DFT results

According to DFT (PBE), AuNbCSn [P3m1] (under 0.5 GPa pressure) has a ⟨vF⟩ of 3.082 10⁵ m/s.
At the DFT (PBEsol) level, zirconium mononitride [P63/mmc] ((11-20) in-plane biaxial strain of -0.5%) (remark: doubtful) shows a ⟨vF⟩ of 4.764 10⁵ m/s.
According to DFT (r2SCAN), SiPb [P63/mmc] (remark: doubtful) has a ⟨vF⟩ of 9.184 10⁵ m/s.
At the AM05 level, Ni2NBr [P3m1] (remark: doubtful) shows a ⟨vF⟩ of 2.300 10⁵ m/s.
According to revPBE, AuSn2 [Fm-3m] (remark: doubtful) has a ⟨vF⟩ of 9.264 10⁵ m/s.
At the DFT (PBEsol) level, EuSrNF [R3m] shows a ⟨vF⟩ of 1.118 10⁵ m/s and a maximum local spin moment of 6.536 Bohr magnetons.
At the DFT (PBEsol) level, rock-salt chromium mononitride (remark: not the ground state) shows a ⟨vF⟩ of 2.399 10⁵ m/s, a spin polarization near EF of 59.62 % and a maximum local spin moment of 1.868 Bohr magnetons. In experiments on it, the ordered moment is 2.4 μB (for Cr, in the orthorhombic phase below the Néel point, by neutron diffraction).
According to DFT (PBE), CrB-type CuZr (remark: doubtful) has a ⟨vF⟩ of 2.444 10⁵ m/s.
At the DFT (LDA) level, platinum monobismuthide [Pm-3m] (remark: doubtful) shows a ⟨vF⟩ of 9.763 10⁵ m/s.
At the DFT (PBEsol) level, CoZnO2 [P3m1] (remark: not the ground state) shows a ⟨vF⟩ of 1.028 10⁵ m/s, a spin polarization near EF of -73.77 % and a maximum local spin moment of 2.288 Bohr magnetons.
At the DFT (PBEsol) level, L12 Au3Ni (under 8 GPa pressure) shows a ⟨vF⟩ of 5.146 10⁵ m/s.
At the PW91 level, Co2OS [P-6m2] shows a ⟨vF⟩ of 1.923 10⁵ m/s.
According to DFT (LDA), face-centered cubic elemental silver has a ⟨vF⟩ of 14.30 10⁵ m/s.
According to DFT (r2SCAN), VP2 [P6/mmm] (remark: doubtful) has a ⟨vF⟩ of 4.937 10⁵ m/s.
According to rev-vdW-DF2, SnCuO2 [P4mm] has a ⟨vF⟩ of 4.338 10⁵ m/s.
At the DFT (PBE) level, Au2InSb [P4/mmm] shows a ⟨vF⟩ of 8.939 10⁵ m/s.
At the r²SCAN+rVV10 level, NiAs-type chromium antimonide (under 10 GPa pressure) (remark: doubtful) shows a ⟨vF⟩ of 5.780 10⁵ m/s.
At the DFT (r2SCAN) level, RuFeCoSi [F-43m] shows a ⟨vF⟩ of 5.951 10⁵ m/s and a maximum local spin moment of 3.090 Bohr magnetons.
At the WC level, α-tantalum hemicarbide [P-3m1] ((0001) in-plane biaxial strain of -2%) (remark: doubtful) shows a ⟨vF⟩ of 3.892 10⁵ m/s.
At the DFT (r2SCAN) level, tungsten carbide [P63mc] (at the lattice parameters of WN) shows a ⟨vF⟩ of 4.043 10⁵ m/s.
At the DFT (PBE) level, BiSe3 [P4/mmm] (at the lattice parameters of AuSe3) (remark: doubtful) shows a ⟨vF⟩ of 11.47 10⁵ m/s.
At the optB86b-vdW level, HfTiSi2 [Cmmm] (remark: doubtful) shows a ⟨vF⟩ of 3.794 10⁵ m/s.
At the DFT (PBEsol) level, ordered NbAs0.5P0.5 [Imm2] (+2% (100) biaxial strain, out-of-plane dimension fixed) (remark: doubtful: the k-mesh, or the interpolation on it, may be too coarse) shows a ⟨vF⟩ of 3.232 10⁵ m/s.
At the DFT (PBEsol) level, AsTe [P63/mmc] (started as wurtzite) shows a ⟨vF⟩ of 5.853 10⁵ m/s and an energy relative to the rock-salt phase of 219.6 meV atom⁻¹.
According to optB88-vdW, titanium diselenide [P-3m1] (at the lattice parameters of SnSe2) has a ⟨vF⟩ of 1.757 10⁵ m/s.
According to DFT (PBE), PtCoOSe [R3m] has a ⟨vF⟩ of 3.144 10⁵ m/s.
At the DFT (PBEsol) level, Au3Cd [Pm-3m] (remark: doubtful) shows a ⟨vF⟩ of 10.99 10⁵ m/s.
At the DFT (LDA) level, Mo3Te [Fm-3m] (remark: doubtful) shows a ⟨vF⟩ of 2.703 10⁵ m/s.
According to DFT (PBE), FeCoPtNi [Pmmm] (+2% uniaxial strain along [010], other dimensions held) (remark: doubtful) has a ⟨vF⟩ of 3.510 10⁵ m/s.
At the DFT (PBE) level, AgInOSe [P3m1] (remark: doubtful) shows a ⟨vF⟩ of 2.760 10⁵ m/s.
According to DFT (r2SCAN), RhMg [Pm-3m] (on the lattice of RhAl) (remark: doubtful) has a ⟨vF⟩ of 8.312 10⁵ m/s.
At the WC level, L11 NiCu [R-3m] shows a ⟨vF⟩ of 3.506 10⁵ m/s and a maximum local spin moment of 0.201 Bohr magnetons.